Calculated properties

Within r2SCAN+rVV10, orthorhombic CrO$_{3}$ (space group Pnma) is found to have a calculated density of 3.45 g/cm³, an energy above the lowest-energy combination of other phases of 76 meV per atom and a cohesive energy of the solid of 4.70 eV per atom. Experimentally, CrO3 (Ama2) has a density of 2.74 g/cm³. Experimentally, CrO3 (rhombic, Ama2) has a cohesive energy of 4.4911 eV per atom (0 K).

MgCuP (space group F-43m) was studied in DFT-r2SCAN, where its calculated density equals 4.05 g/cm³, its energy above the lowest-energy combination of other phases equals 57 meV per atom and its cohesive energy of the solid equals 3.45 eV per atom.

Within r2SCAN+rVV10, tetragonal PbS (space group I4$_{1}$/amd) is found to have a net magnetic moment μ of 0.0 μ_B/atom.

orthorhombic MoOs$_{2}$Ir (space group Cmcm) was studied in DFT-PBE, where its ΔE$_{f}$ equals -0.2 eV per atom.

Within DFT-r2SCAN, MgBeTe2 (space group I-42d) is found to have a ΔE$_{f}$ of -0.7 eV per atom.

trigonal CaZn$_{2}$N$_{2}$ (space group P-3m1) was studied in DFT-HSE06, where its calculated E$_{g}$^dir equals 1.95 eV. Experiment gives it a band gap of 1.9 eV (crystalline CaZn2N2, powder, 300 K, optical absorption).

Within DFT-r2SCAN, Gd2Au2In (space group P4/mbm) is found to have a cell volume per atom of 24 A^3/atom.

hexagonal SnSeS (space group P6$_{3}$mc) was studied in r2SCAN+rVV10, where its cell volume per atom equals 25 A^3/atom.

triclinic CoCr$_{5}$O$_{9}$ (space group P-1) was studied in r2SCAN+U, where its shear elastic modulus equals 124 GPa and its Young's modulus E equals 316 GPa.

monoclinic Na$_{4}$SiO$_{4}$ (space group C2/c) was studied in DFT-r2SCAN, where its ΔE$_{f}$ equals -2.3 eV per atom. Experimentally, Na4SiO4 (monoclinic) has a formation enthalpy of -2106 kJ/mol (298 K).

LiAu2 (space group Fd-3m) was studied in DFT-r2SCAN, where its cell volume per atom equals 19 A^3/atom.

Within r2SCAN+rVV10, rhombohedral KNbO$_{2}$ (space group R-3m) is found to have a ΔE$_{f}$ of -2.4 eV per atom.

Within r2SCAN+rVV10, hexagonal K$_{3}$Mo$_{6}$Te$_{6}$F (space group P-6m2) is found to have a cell volume per atom of 30 A^3/atom.

α-AgSbS2 (space group C2/c) was studied in r2SCAN+rVV10, where its ΔE$_{f}$ equals -0.3 eV per atom. Experiment gives AgSbS2 (phase not stated) a formation enthalpy of -103 kJ/mol (298 K, EMF).

LiGaGe (space group P63mc) was studied in DFT-r2SCAN, where its net magnetic moment μ equals 0.0 μ_B/atom.

Within r2SCAN+rVV10, orthorhombic TlOBr (space group Pmmn) (orbitals: Br O Tl) is found to have an E$_{exfol}$ of 14.2 meV Å⁻², a Br s-projected share of the highest occupied states of the isolated monolayer of 0.0 %, a relative Br-p weight at the valence band edge of the isolated layer of 8 %, an O s-projected share of the highest occupied states of the isolated monolayer of 0.0 %, a relative O-p weight at the valence band edge of the isolated layer of 86 % and a Tl s-projected share of the highest occupied states of the isolated monolayer of 0.0 %.